Calculated properties

PET-MAD-S 1.6 (machine-learned potential) run on C1 Hf2 Zn1 (space group P6₃/mmc) finished: ΔHf = -0.68 eV/atom
WC run on SrCaGe4O10 (space group P1) (remark: doubtful: it includes the strain energy of another functional's geometry) finished: ΔHf = -2.13 eV/atom
DFT-r2SCAN run on Cl2 Cu1 F1 Rb1 (space group I4/mcm), (100) surface plane, 10.9 Å thick film finished: γ_surf = 0.24 J/m^2
PBEsol+U run on Mn1 Se1 (space group Amm2), Sb at the Se position (Sb_Se) (5-fold site), 1 in every 12 substituted finished: total spin magnetic moment of the cell = 0.956 Bohr magnetons, maximum site-projected spin moment = 4.482 Bohr magnetons
DFT-r2SCAN run on F5 Sr1 Y1 (space group C2/c), Cd at the Y position (Cd_Y), 1 in every 4 substituted finished: ΔE_sub = 11.18 eV
DFT-HSE06 run on Fr1 Li1 O4 W1 (space group I4̄), Zn at the Li position (Zn_Li), 1 in every 4 substituted finished: calculated largest eigenvalue gap in the neighborhood of the Fermi level = 5.658 eV, calculated occupied-unoccupied gap = 0.000 eV
DFT-r2SCAN run on Au2CuZrTe4 (space group Fmm2) finished: DOS within ~0.4 eV of EF = 0.588 states/eV per atom
DFT-r2SCAN run on Ir2 La3 (space group R3̄), Ba at the La position (Ba_La) (14-fold site), 1 in every 18 substituted finished: DOS within ~0.4 eV of EF = 0.739 states/eV per atom
PET-MAD-S 1.6+D3(BJ) (machine-learned potential) run on As5 P1 (space group Aem2) (remark: doubtful: it relaxed to a cell whose proportions differ from the given one's by over 8%) finished: K0 = 26 GPa
DFT (LDA) run on Cs1 Se3 V1 (space group C222₁), neutral vacant Cs site (Va_Cs), 40-atom host supercell, chemical potentials taken from the elemental phases (remark: doubtful: it includes the strain energy of another functional's geometry) finished: formation enthalpy = 3.47 eV
DFT-r2SCAN run on Al6 Cu3 Li1 Ni2 Zr6 (space group P6̄) finished: ΔHf = -0.50 eV/atom
r2SCAN+D3(BJ)-ATM run on La3 Lu1 O9 Y2 (space group P3m1), neutral vacant O site (Va_O) (next to 6 La), calculated in a cell of 45 atoms finished: calculated largest eigenvalue gap in the neighborhood of the Fermi level = 2.946 eV, calculated occupied-unoccupied gap = 1.068 eV
DFT-PBEsol run on scheelite-type BaWO₄, Cu at the W position (Cu_W), 1 in every 4 substituted (remark: doubtful) finished: ΔE_sub = 12.86 eV
sX-LDA run on Pb6S5Te (space group C2/m), (100) surface, 10.4 Å film finished: calculated band gap = 0.99 eV
DFT-HSE06 run on Al1 Cu2 Ga1 O4 (space group Pmma), neutral F interstitial (Fᵢ), 32-atom host supercell, chemical potentials taken from the elemental phases (remark: doubtful: it includes the strain energy of another functional's geometry) finished: formation enthalpy = -0.99 eV
PET-OMat-S (machine-learned potential) run on Cs1 P2 S7 V1 (space group C2) finished: cell volume per atom = 27.6 Å³/atom [measured: volume 24.78 Å³/atom (293 K, diffraction)]
DFT-PBEsol run on Bi1 Sc2 Se1 (space group R3̄m), (101̄0) surface plane, 5.7 Å thick film finished: γ_surf = 1.04 J/m^2
DFT-r2SCAN run on tetragonal Pt₃Al (space group P4/mbm), As at the Al position (As_Al), 1 in every 8 substituted finished: DOS within ~0.4 eV of EF = 0.482 states/eV per atom
DFT-r2SCAN run on Au1 Pd4 Pt3 (space group C2/m), neutral vacant Pt site (Va_Pt) (next to 8 Pd and 4 Pt), 32-atom host supercell, chemical potentials taken from the elemental phases finished: formation enthalpy = 1.32 eV
DFT-r2SCAN run on D022 NbPd₃ (space group I4/mmm), Cr at the Pd position (Cr_Pd) (site 2 of 2), 1 in every 27 substituted finished: DOS within ~0.4 eV of EF = 0.504 states/eV per atom, spin polarization near EF = -7.79 %, total spin magnetic moment of the cell = 3.918 Bohr magnetons, maximum site-projected spin moment = 3.523 Bohr magnetons
DFT-HSE06 run on Ga1 In5 P4 Sb2 (space group Cm), neutral Sb-on-In antisite defect (Sb_In) (site 3 of 5), calculated in a cell of 36 atoms finished: calculated largest eigenvalue gap in the neighborhood of the Fermi level = 0.609 eV, calculated occupied-unoccupied gap = 0.609 eV
PET-OMat-S (machine-learned potential) run on KMg3ZnBi3 (space group R3m) finished: G_VRH = 10.27 GPa, aggregate Young's modulus Y (VRH) = 26.81 GPa, Γ-point frequency of the computational cell's topmost phonon branch = 228.1 cm-1, Poisson's ratio from the Hill-averaged bulk and shear moduli = 0.305, polycrystalline P-wave velocity = 2.665 km s⁻¹, vt (polycrystal) = 1.412 km s⁻¹
r2SCAN0 run on F1 O4 V1 Zr1 (space group C2/m), Nb at the vanadium position (Nb_V), 1 in every 4 substituted finished: calculated largest eigenvalue gap in the neighborhood of the Fermi level = 5.500 eV, calculated occupied-unoccupied gap = 5.500 eV
DFT-r2SCAN run on Ag2 F8 Sb1 (space group C2/m), (010) surface plane, 7.7 Å thick film finished: γ_surf = 0.17 J/m^2
PET-OMAD-S (machine-learned potential) run on SrMgCu2P2 (space group C2/m) finished: cell volume per atom = 17.3 Å³/atom
DFT-r2SCAN run on IrRh2Ni5 (space group I4/mmm), In substituting for Ir, 1 in 4 finished: DOS within ~0.4 eV of EF = 1.141 states/eV per atom, spin polarization near EF = -42.36 %, maximum site-projected spin moment = 0.948 Bohr magnetons
rev-vdW-DF2 run on Y6BSe3S2 (space group C2/m), (010) surface, 17.6 Å film finished: DOS within ~0.2 eV of EF = 0.444 states/eV per atom
r2SCAN+D3(BJ) run on C1 Se3 Ta3, neutral vacant C site (Va_C) in a sheet, 28-atom host supercell, chemical potentials taken from the elemental phases finished: formation enthalpy = 2.39 eV
MACE-MPA-0+D3(BJ) (machine-learned potential) run on ordered Sb₂Se₀.₅Te₂.₅ (space group P2/m) finished: K0 = 36 GPa
DFT (LDA) run on ordered In₀.₇₅Al₀.₂₅As (space group P3m1), (112̄0) surface plane, 10.5 Å thick film finished: ionization energy = 5.18 eV
DFT-PBEsol run on Ir1 Rh1 Ta1 (space group P6₃/mmc), neutral vacant Rh site (Va_Rh), 36-atom host supercell, chemical potentials taken from the elemental phases finished: formation enthalpy = 0.94 eV
TASK run on O5 P1 V1 (space group P4/nmm), two-dimensional crystal, 2-layer slab finished: EA = 5.83 eV